First-principles data

SrCa2S3 (#164) by MACE-MPA-0+D3(BJ) (machine-learned potential) → V/N 23.9 A^3/atom
Al4CoNi (#10) by r2SCAN-L → V/N 12.7 A^3/atom
ordered Zn0.75Cd0.25O (#47) by MACE-MPA-0 (machine-learned potential) → V/N 11.1 A^3/atom
CaCuAs (#194) by LDA → V/N 18.7 A^3/atom
Sn2TeS6 (#162) by PBEsol+D3(BJ) → V/N 21.7 A^3/atom
Hf4PtS6Se4 (#156) by r2SCAN+D3(BJ)-ATM → V/N 23.0 A^3/atom
Cu5Ge (Cmmm) by r2SCAN → V/N 12.0 A^3/atom
Ge3C5 (#1) by PBEsol → V/N 11.5 A^3/atom
Rb2CdF2Cl2 (I4/mmm), at 3 GPa by PET-MAD-S 1.6+D3(BJ) (machine-learned potential) → V/N 21.5 A^3/atom
rock salt ScS by PBEsol → V/N 17.0 A^3/atom [experiment: volume = 17.23 Å³/atom (diffraction)]
WTiC2 (P31m) by PBEsol → V/N 11.0 A^3/atom
TaAu5 (#189) by PBEsol → V/N 16.9 A^3/atom
Na2Ag2TiSe4 (#21) by r2SCAN → V/N 26.4 A^3/atom
MgHg3ZnTe5 (R3m), at 1.5 GPa by PET-OMat-S (machine-learned potential) → V/N 33.6 A^3/atom
BeZn4S5 (I-4m2) by r2SCAN+rVV10 → V/N 18.3 A^3/atom
Pd4Se (#114), -1% (001) biaxial strain by r2SCAN → V/N 15.7 A^3/atom
BaTaBiO6 (#149) by r2SCAN+D3(BJ)-ATM → V/N 16.5 A^3/atom
FeMn3B2 (#42), +1% (001) biaxial strain by r2SCAN → V/N 8.6 A^3/atom
ZrSe2Br2 (#12), -2.4% (001) biaxial strain by rVV10 → V/N 27.0 A^3/atom
PtPdTe4 (#14) by rVV10 → V/N 25.8 A^3/atom
Ag2CdGeTe4 (#82) by GAM → V/N 35.8 A^3/atom
RbCsMgBr3Cl (#44) by PBEsol → V/N 33.0 A^3/atom
Cu2ZrP2 (#164) by HSE06 → V/N 15.5 A^3/atom
ordered Ba0.25Sr0.75HAs (#44) by PET-MAD-S 1.6 (machine-learned potential) → V/N 24.3 A^3/atom